Computed values

| crystal | symmetry | system | method | remark | theoretical smallest direct gap [eV] | observed |
|---|---|---|---|---|---|---|
| La2V2O9 | C2/m | at 5 GPa | PBEsol | doubtful: the gap is so narrow that the bands may be crossed or inverted | 0.023 | - |
| Mg<sub>5</sub>ZnO<sub>6</sub> | Cmmm | P = 5 GPa | HSE06@PBE | - | 5.896 | - |
| SnSi7C8 | P3m1 | +0.8% biaxial strain in the (0001) plane | GLLB-SC | - | 3.397 | - |
| rock-salt SrSe | - | - | GW (G0W0@PBE) | - | 4.185 | smallest direct gap 4.47 eV (NaCl structure, 2 K, at X) |
| WZ AlAs | - | +1.5% [0001]/[11-20] shear strain | HSE06@PBE | - | 2.496 | unstrained AlAs (zinc blende, F-43m): smallest direct gap 2.9 eV (photoresponse of surface barrier contact) |
| Ba<sub>2</sub>GaSbO<sub>6</sub> | P4/mmm | - | r2SCAN | - | 1.206 | - |
| wolframite-type ScNbO4 | P2/c | - | HSEsol | - | 5.022 | band gap 4.8 eV (monoclinic wolframite-type, powder, UV-vis diffuse reflectance) |
| ordered Zr<sub>0.5</sub>Hf<sub>0.5</sub>O<sub>2</sub> | P4/mmm | P = 5 GPa | HSE06@PBE | - | 5.380 | - |
| ZnAl6SiN8 | Pm | +1.5% biaxial strain in the (010) plane | r2SCAN | - | 4.064 | - |
| TaNbMo<sub>2</sub>O<sub>11</sub> | R3m | - | PBE | - | 2.371 | - |
| PbZn<sub>3</sub>Te<sub>4</sub> | P3m1 | - | optB88-vdW | - | 1.130 | - |
| InBNP | P-6m2 | P = 1 GPa | HSE06@PBE | - | 1.315 | - |
| layered LiCoO2 | - | - | PBEsol | - | 0.942 | - |
| Ta2O5 | Pmm2 | - | HSE06@PBE | - | 4.542 | Ta2O5 (Amm2): band gap 4.0 eV (powder, diffuse reflectance) |
| InAl2BN4 | Cm | - | optB88-vdW | - | 1.745 | - |
| ScTaO<sub>4</sub> | Cmc2<sub>1</sub> | P = 15 GPa | r2SCAN | - | 4.335 | - |
| NaLiHgTe<sub>2</sub> | P-4m2 | - | PBE0 | - | 1.798 | - |
| ilmenite-type MgGeO<sub>3</sub> | - | - | rev-vdW-DF2 | - | 3.814 | MgGeO3 (Pbca): optical gap 5.68 eV (polycrystal, 295 K, diffuse reflectance) |
| beta-InSe | P6<sub>3</sub>/mmc | - | r2SCAN+D3(BJ) | - | 0.787 | band gap 1.28 eV |
| LaBiGa<sub>2</sub>O<sub>6</sub> | P-3m1 | using the LaBiAl<sub>2</sub>O<sub>6</sub> cell parameters | PBEsol0 | - | 4.547 | - |
| MgSiO<sub>3</sub> | R32 | +1.2% [1-100] uniaxial strain | HSE06@PBE | - | 6.880 | unstrained MgSiO3 (enstatite, Pbca): band gap 8.8 eV (300 K, normal-incidence specular reflectance) |
| K<sub>2</sub>TaAsO<sub>6</sub> | Fm-3m | - | HSE06 | - | 3.726 | - |
| Zn<sub>3</sub>Bi<sub>2</sub>S<sub>2</sub>Cl<sub>8</sub> | C2/m | - | HSE06@PBE | - | 3.826 | - |
| Bi<sub>2</sub>SeTe<sub>2</sub> | - | 2D form | HSE06 | - | 1.757 | - |
| Zn2SeTe | P3m1 | - | PW91 | - | 0.418 | ZnSe0.5Te0.5 (alloy, F-43m): band gap 2.3 eV |
| LaF<sub>3</sub> | Pm-3m | - | PBEsol | - | 6.953 | LaF3 (P-3c1): band gap 9.7 eV |
| Si<sub>2</sub>P<sub>2</sub>O | Cmc2<sub>1</sub> | biaxial ε<sub>∥</sub> = +1%, (001) plane | HSE06 | - | 2.620 | - |
| KSbS<sub>2</sub> | R-3m | - | GW (G0W0@PBE) | - | 2.026 | KSbS2 (C2/c): band gap 1.67 eV (polycrystal, 300 K, database entry flagged as not calculated) |
| BaTiO<sub>3</sub> | Amm2 | biaxial ε<sub>∥</sub> = -4.5%, (010) plane | HSEsol | - | 4.013 | unstrained BaTiO3 (tetragonal, P4mm): smallest direct gap 3.05 eV (single crystal, 298 K, from k^2 extrapolation, optical absorption edge) |
| MnTiO<sub>3</sub>-I | - | +1% [0001] uniaxial strain | SCAN | - | 1.782 | - |
| Mg2TiGeO6 | R3 | - | GLLB-SC | - | 5.870 | - |
| AlBP<sub>2</sub> | Pm | +0.5% [001] uniaxial strain | PBE0@PBE | - | 1.992 | - |